Simulation summary

We ran r2SCAN meta-GGA on SnIn15Mg4 in P4/mmm and found that its atomic volume is 24.8 Å³ per atom. We ran r2SCAN+rVV10 on C22H12S4 in P-1 and found that its atomic volume is 10.7 Å³ per atom. In experiments on it, the volume is 10.92 Å³/atom (93 K, diffraction). When C14H11ClN2O4S in P21 is calculated with r2SCAN+rVV10, the atomic volume is 10.1 Å³ per atom. When PbOsO4 in Cmcm is calculated with r2SCAN meta-GGA, the atomic volume is 13.5 Å³ per atom. We ran r2SCAN+rVV10 on SnMnSe4 in P2/m and found that its atomic volume is 24.1 Å³ per atom. We ran r2SCAN meta-GGA on CrNiSb2 in P-3m1 and found that its atomic volume is 19.2 Å³ per atom. When Tc3AlO12 in R3c is calculated with r2SCAN meta-GGA, the atomic volume is 16.8 Å³ per atom. When NiNb3B7 in Cmcm is calculated with r2SCAN meta-GGA, the atomic volume is 9.1 Å³ per atom. We ran r2SCAN meta-GGA on RhBa in Cmcm and found that its atomic volume is 30.4 Å³ per atom. We ran r2SCAN meta-GGA on TiTa8 in I4/mmm and found that its atomic volume is 17.9 Å³ per atom. When PbRb2O3 in Pnma is calculated with r2SCAN meta-GGA, the atomic volume is 20.4 Å³ per atom. In the lab, it shows a volume of 20.16 Å³/atom (diffraction). When C11H8Cl3HgN3O in P-1 is calculated with r2SCAN+rVV10, the atomic volume is 11.8 Å³ per atom. We ran r2SCAN meta-GGA on GaCr4V5 in P4/mmm and found that its atomic volume is 13.1 Å³ per atom. When UCaCsBr6 in P-31c is calculated with r2SCAN+U, the atomic volume is 43.9 Å³ per atom. We ran r2SCAN meta-GGA on TaO2 in I41/amd and found that its atomic volume is 11.7 Å³ per atom. In the lab, TaO2 (I41/a) shows a volume of 11.31 Å³/atom (diffraction). When Sc(NH3)Br3 in P-1 is calculated with r2SCAN+rVV10, the atomic volume is 19.1 Å³ per atom. Experiment gives it a volume of 19.62 Å³/atom (293 K, diffraction). When Li2YbPuF8 in I-4 is calculated with r2SCAN meta-GGA, the atomic volume is 12.4 Å³ per atom. We ran r2SCAN+rVV10 on SnF4 in Cmmm and found that its atomic volume is 12.6 Å³ per atom. Experiment gives SnF4 (I4/mmm) a volume of 13.01 Å³/atom (diffraction). When AlW2Si in P4mm is calculated with r2SCAN meta-GGA, the atomic volume is 14.6 Å³ per atom. We ran r2SCAN meta-GGA on Ta3W2Fe in P4/mmm and found that its atomic volume is 16.1 Å³ per atom. We ran r2SCAN meta-GGA on CeOS in P4/nmm and found that its atomic volume is 16.7 Å³ per atom. When Ba2RhPt3In4 in P-4m2 is calculated with r2SCAN meta-GGA, the atomic volume is 24.2 Å³ per atom. When MnB2I8 in C2/m is calculated with r2SCAN+U+rVV10, the atomic volume is 36.3 Å³ per atom. We ran r2SCAN meta-GGA on Zn16PtY2 in R3m and found that its atomic volume is 15.5 Å³ per atom. When orthorhombic AgTaO3 in Cmcm is calculated with r2SCAN meta-GGA, the atomic volume is 12.1 Å³ per atom. As measured, AgTaO3 (R3c) has a volume of 12.10 Å³/atom (diffraction). When Cu2PuO2(PO4)2 in C2/m is calculated with r2SCAN+U, the atomic volume is 13.1 Å³ per atom. We ran r2SCAN+U on Fe2P3O12 in R-3c and found that its atomic volume is 14.4 Å³ per atom. When Mg4Ca in I4/m is calculated with r2SCAN meta-GGA, the atomic volume is 25.9 Å³ per atom. When PtCo2Ti3 in P4/mmm is calculated with r2SCAN meta-GGA, the atomic volume is 14.2 Å³ per atom. When Sm3Co4Ge13 in Pm-3n is calculated with r2SCAN meta-GGA, the atomic volume is 17.0 Å³ per atom. We ran r2SCAN meta-GGA on Cr3K2As3 in Amm2 and found that its atomic volume is 24.0 Å³ per atom. We ran r2SCAN meta-GGA on Pd5MgYP2 in P4/mmm and found that its atomic volume is 15.8 Å³ per atom.